When YBi2O4Cl (P4/mmm, no. 123) is calculated with r2SCAN meta-GGA, the Debye temperature from elastic wave velocities is 302.8 K.
When B1 ScN is calculated with PET-MAD-S 1.6 (machine-learned potential), the mean atomic volume is 11.2 A^3/atom. In experiments on it, the volume is 10.94 Å³/atom (diffraction).